Crystal, Space group, Functional, Remark, Result, lab value
Heusler SnHfRu₂, Fm3̄m, vdW-DF-cx, -, a 6.377 angstrom, -
Cu₂Sc, I4/mmm, HSE06+D3, -, a 3.221 angstrom; length of lattice vector c 8.225 angstrom, -
alpha-Sn, Fd-3m, LDA, -, a 6.473 angstrom, "a = 6.489 Å (298 K, semiconducting form)"
szomolnokite (FeSO₄·H₂O), -, PBE0, -, a 6.928 angstrom; unit cell dimension b 7.788 angstrom; length of lattice vector c 7.696 angstrom; crystallographic angle β 115.37 °, "a = 7.086, b = 7.554, c = 7.78 Å (monoclinic kieserite type (alpha), single crystal, 293 K, C2/c setting, single-crystal XRD, on the paper's own axes)"
Mg2Cu, Fddd, revPBE+D3, -, a 5.119 angstrom; unit cell dimension b 8.781 angstrom; length of lattice vector c 17.860 angstrom, "a = 5.284, b = 9.07, c = 18.25 Å (diffraction, on the paper's own axes)"
antimony trifluoride, Ama2, r²SCAN-L, -, a 7.258 angstrom; unit cell dimension b 7.471 angstrom; length of lattice vector c 4.901 angstrom, "a = 7.26, b = 7.46, c = 4.95 Å (single crystal, single-crystal diffraction, on the paper's own axes)"
alpha-molybdenum(VI) oxide, Pnma, PBEsol, -, a 15.550 angstrom; unit cell dimension b 3.679 angstrom; length of lattice vector c 3.869 angstrom, "a = 13.867, b = 3.695, c = 3.957 Å (orthorhombic alpha-MoO3, powder, the setting, XRD Rietveld refinement, on the paper's own axes)"
CdCl2-type manganese chloride, -, vdW-DF-cx, -, a 3.634 angstrom; length of lattice vector c 17.799 angstrom, "a = 3.69, c = 17.461 Å (rhombohedral, 298 K, hexagonal axes, X-ray powder diffraction)"
barium, Im3̄m, LDA, -, a 4.757 angstrom, "a = 5.019 Å (bcc, 293 K)"
2-MnP4, P-1, HSE06, -, a 5.070 angstrom; unit cell dimension b 5.783 angstrom; length of lattice vector c 5.827 angstrom; α 107.44 °; crystallographic angle β 115.95 °; interaxial angle gamma 93.79 °, "a = 5.861, b = 5.104, c = 5.836 Å (diffraction, on the paper's own axes)"
YNiGe3, Cmmm, PBE, -, a 4.111 angstrom; unit cell dimension b 21.702 angstrom; length of lattice vector c 4.104 angstrom, "a = 4.06, b = 21.529, c = 4.063 Å (SmNiGe3-type orthorhombic, powder XRD, on the paper's own axes)"
chalcopyrite silver aluminium selenide, -, LAK, -, a 6.130 angstrom; length of lattice vector c 10.987 angstrom, "a = 5.968, c = 10.77 Å (chalcopyrite, 298 K)"
CsCeCdSe3, Cmcm, r2SCAN, -, a 4.427 angstrom; unit cell dimension b 16.037 angstrom; length of lattice vector c 11.515 angstrom, "a = 4.388, b = 15.758, c = 11.424 Å (153 K, diffraction, on the paper's own axes)"
bismuth telluroiodide, P3m1, revTPSS, -, a 4.357 angstrom; length of lattice vector c 7.286 angstrom, "a = 4.336, c = 6.84 Å"
inverse spinel cobalt gallate, Imma, B3LYP, -, a 5.845 angstrom; unit cell dimension b 5.979 angstrom; length of lattice vector c 8.423 angstrom, -
B2 AuTm, -, r2SCAN, -, a 3.521 angstrom, "a = 3.516 Å (CsCl type, 298 K)"
Li2CdGeS4, Pmn21, PBEsol, -, a 7.710 angstrom; unit cell dimension b 6.821 angstrom; length of lattice vector c 6.362 angstrom, "a = 7.737, b = 6.85, c = 6.369 Å (single crystal, 295 K, single-crystal X-ray diffraction, on the paper's own axes)"
PtGd, Pnma, PBE+D3, -, a 6.993 angstrom; unit cell dimension b 4.517 angstrom; length of lattice vector c 5.564 angstrom, "a = 7.088, b = 4.499, c = 5.591 Å (polycrystal, diffraction, on the paper's own axes)"
gallium phosphide, -, PBEsol, -, a 5.439 angstrom, "a = 5.451 Å (zincblende, 300 K)"
zinc selenide, -, BLYP, -, a 5.843 angstrom, a = 5.669 Å (300 K)
M-type hexaferrite SrFe₁₂O₁₉, -, rVV10, -, a 5.717 angstrom; length of lattice vector c 22.460 angstrom, a = 5.876 Å (magnetoplumbite)
AgPdI₃O₉, P1̄, PBE, it relaxed far from the starting structure, a 7.481 angstrom; unit cell dimension b 8.917 angstrom; length of lattice vector c 8.182 angstrom; α 65.93 °; crystallographic angle β 82.04 °; interaxial angle gamma 88.85 °, -
La4310, Cmce, r²SCAN+D4, -, a 5.394 angstrom; unit cell dimension b 27.800 angstrom; length of lattice vector c 5.485 angstrom, "a = 5.413, b = 27.96, c = 5.462 Å (diffraction, on the paper's own axes)"
scheelite-type hafnium germanate, -, MS2, -, a 4.847 angstrom; length of lattice vector c 10.479 angstrom, "a = 4.862 Å (scheelite, X-ray diffraction)"
cubic KTO, -, BEEF-vdW, -, a 4.034 angstrom, a = 3.989 Å (cubic perovskite)
TlPbI3, Cmcm, r²SCAN-L, -, a 4.673 angstrom; unit cell dimension b 15.243 angstrom; length of lattice vector c 11.939 angstrom, "a = 4.622, b = 14.871, c = 11.814 Å (295 K, powder X-ray diffraction, on the paper's own axes)"
Bi₂Mg₂Ca, P3̄m1, HSE06+D3, -, a 4.654 angstrom; length of lattice vector c 7.501 angstrom, "a = 4.724 Å (trigonal CaAl2Si2-type, 300 K, powder XRD)"
tetragonal BiOBr, P4/nmm, vdW-DF2, -, a 4.050 angstrom; length of lattice vector c 8.704 angstrom, "a = 3.926, c = 8.103 Å (PbFCl type, 298 K)"
PtSe2, P-3m1, MS2, -, a 3.698 angstrom; length of lattice vector c 5.974 angstrom, "a = 3.732, c = 5.072 Å (CdI2 type)"
Sb₅O₇I, P2₁/c, PBE, -, a 7.094 angstrom; unit cell dimension b 13.299 angstrom; length of lattice vector c 13.890 angstrom; crystallographic angle β 122.32 °, -
Sn₃NaK₃Se₈, P4/nbm, optB86b-vdW, -, a 8.101 angstrom; length of lattice vector c 13.762 angstrom, -
CdCu₂SiS₄, Pmn2₁, PBEsol, -, a 7.546 angstrom; unit cell dimension b 6.392 angstrom; length of lattice vector c 6.193 angstrom, "a = 7.6, b = 6.48, c = 6.25 Å (diffraction, on the paper's own axes)"